Simulation summary

[DFT (LDA)] Si (silicon): mean atomic volume = 19.9 Å^3/atom [observed: volume = 20.02 Å³/atom (298 K, diffraction)]
[GAM] Al2 C1 Cr5 N2 (R-3m), ↑↓↑↓ spin stacking of (11-20) planes: magnetization M = 0.00 μB per atom
[DFT-HSE06] LiInGeS4 (I-4): ΔHf = -0.77 eV atom⁻¹
[DFT-HSE06] Ag2 Cl6 Na1 Sc1 (R3), at a pressure of 3 GPa (remark: doubtful): electron band mass = 2.47 m0